C6H11N3O3 (P21): theory against experiment

### Volume
| source | value | notes |
|---|---|---|
| experiment | 9.46 Å³/atom | 296 K, diffraction |
| r2SCAN+rVV10 | 8.88 Å³/atom | calculated |